Calculated properties

We ran HSE06@PBE on B-tantala and found that its calculated lowest direct band-gap energy E_dir is 5.243 eV. Experimentally, Ta2O5 (Amm2) has a band gap of 4.0 eV (powder, diffuse reflectance). When LaNbO4 (I41/a) is calculated with GGA-PBEsol, the enthalpy of formation is -3.25 eV/atom. We ran WC on tetragonal mercury indium gallium telluride (HgInGaTe4) (I-4, no. 82) and found that its me* is 0.05 m0. When hexagonal nickel selenide (P63/mmc, no. 194) is calculated with PW91, the enthalpy of formation is -0.17 eV/atom. In experiments on NiSe (phase not stated), the formation enthalpy is -74.9 kJ/mol (298 K). When the wurtzite boron nitride (11-20) surface (3.8 Å thick layer) is calculated with GGA-PBE, the CBM depth below vacuum is 4.03 eV. When BN (cubic, F-43m) is measured, the electron affinity is -0.3 eV. When SrCaZr2Al8 (R3m) is calculated with GGA-PBEsol, the lattice parameter along the a axis is 5.439 Å and the c is 27.16 Å. We ran PBE+D3 on the neutral strontium self-interstitial (Sr_i) in tetragonal lithium strontium nitride (LiSrN) (P42/mmc, no. 131) (supercell of 24 atoms) and found that its calculated max. energy gap near EF is 0.387 eV and its calculated E_LUMO − E_HOMO is 0.000 eV. When orthorhombic ordered PdGe0.5Si0.5 (Pmn21, no. 31) is calculated with GGA-PBEsol, the lattice parameter along the a axis is 3.435 Å, the cell parameter along the b axis is 5.730 Å, the c is 6.170 Å, the density ρ is 8.576 g/cm^3, the mean nearest-neighbour distance is 2.465 Å and the min. internuclear distance is 2.425 Å. We ran optB86b-vdW on a free-standing 2D crystal of monoclinic SnTaS2Se2 (Pm, no. 6) (2L) and found that its work function is 5.60 eV. We ran HSE06@PBE on trigonal indium gallium aluminum phosphide (InGaAlP3) (P3m1, no. 156) and found that its calculated bandgap is 1.95 eV. We ran r2SCAN meta-GGA on mercury replacing indium (Hg_In) in hexagonal indium gallium aluminum oxide (In2GaAlO6) (P-6m2, no. 187) (1/6 substitution) (remark: doubtful: it includes the strain energy of another functional's geometry) and found that its energy of substitution is 5.35 eV. When the orthorhombic ordered Sn0.5Si0.5O2 (1 1 0) surface (C2221, no. 20) (10.2 Å thick layer) is calculated with PW91, the valence band maximum below the vacuum level is 8.36 eV. We ran GGA-PBEsol on the diamond-cubic germanium (1 1 1) surface (Fd-3m, no. 227) (9.8 Å thick hydrogen-passivated film) and found that its valence band maximum below the vacuum level is 4.47 eV. We ran GGA-PBE on rhombohedral Tl3NSe3 (R3m, no. 160) and found that its lattice parameter along the a axis is 9.869 Å, its c is 6.919 Å, its density ρ is 7.376 g/cm^3, its mean nearest-neighbour distance is 2.479 Å and its average nearest-neighbor distance for selenium atoms is 1.951 Å. We ran DFT-LDA on the (110) surface of RbNaF2 (P4/mmm) (7.9 Å film) and found that its surface formation energy is 0.16 J/m^2. We ran PBE0@PBE on a free-standing 2D crystal of monoclinic ordered Sn0.5Ge0.5Se (P21/m, no. 11) (2L) and found that its CBM depth below vacuum is 3.59 eV. When cubic cesium hexabromoselenate (Fm-3m, no. 225) is calculated with DFT-LDA, the calculated bandgap is 1.68 eV. We ran r2SCAN meta-GGA on a neutral Sb vacancy (site 3 of 3) in BiSb3Se3Te3 (Cm) (30-atom cell, from the pure elements) (remark: doubtful: it includes the strain energy of another functional's geometry) and found that its formation enthalpy is 2.01 eV. We ran DFT-LDA on monoclinic Nb3Co8 intermetallic (C2/m, no. 12) (remark: doubtful: it includes the strain energy of another functional's geometry) and found that its enthalpy of formation is -0.12 eV/atom. We ran GGA-PBEsol on a (001) film of Fe2CoO3 (about 13 Å thick, with Mn for the outermost Fe) and found that its mean nearest-neighbour distance is 2.076 Å, its thickness between the outermost atoms is 10.69 Å and its substituent–host nearest-neighbor distance in the film is 2.080 Å. We ran GGA-PBE on a neutral nitrogen-site vacancy (V_N) in rocksalt zirconium nitride (Fm-3m, no. 225) (32-atom supercell, N-rich conditions) (remark: doubtful) and found that its formation enthalpy is 3.15 eV. When a free-standing 2D crystal of 2H graphite (carbon) (number of layers: 1) is calculated with DFT-LDA, the energy of cleavage is 0.15 J/m^2. We ran LAK on K3AuO (Pm-3m) and found that its enthalpy of formation is -1.01 eV/atom. When Bi substituting for Sn in MoSnS4 (P-6m2) (1 in 4) is calculated with PBE+D3(BJ), the energy of substitution is 1.40 eV. When the (11-20) surface of NiTeSe (P3m1) (7.5 Å film) is calculated with WC, the mean density of states in a window of roughly ±0.2 eV centred on EF is 0.594 states/eV per atom. We ran GGA-PBE on the hcp technetium (0001) surface (P63/mmc, no. 194) (4.4 Å thick layer) and found that its mean density of states in a window of roughly ±0.2 eV centred on EF is 1.131 states/eV per atom. When cubic rubidium tin iodide (Pm-3m, no. 221) is calculated with r2SCAN meta-GGA, the V/N is 47.8 Å^3/atom. Experimentally, RbSnI3 (Pnma) has a volume of 41.84 Å³/atom (diffraction). We ran DFT-LDA on rhombohedral chromium(III) chloride and found that its maximum site-projected spin moment is 2.878 μB. Measurements on it find an ordered moment of 2.86 μB (for Cr, at 5.5 K, by neutron diffraction, on a single crystal). We ran GGA-PBEsol on a (0 1 0) slab of orthorhombic ScTaPt2 intermetallic (Amm2, no. 38) (4.4 Å thick layer) and found that its surface formation energy is 2.07 J/m^2. When the tetragonal SnZr2SiO8 (1 0 0) surface (I-4m2, no. 119) (10.2 Å thick layer) is calculated with GGA-PBE, the mean nearest-neighbour distance is 1.857 Å, the extent of the slab's atomic coordinates along the surface normal is 9.580 Å and the min. internuclear distance is 1.643 Å. We ran DFT-LDA on a (110)-oriented film of lead(II) sulfide (≈8 Å thick, Pb → Zn substitution at the outermost Pb sites) and found that its calculated lowest direct band-gap energy E_dir is 0.737 eV. When tetragonal mercury zinc cadmium telluride (Hg2ZnCdTe4) (I-42m, no. 121) is calculated with Stillinger-Weber (force field), the bulk modulus K is 45 GPa.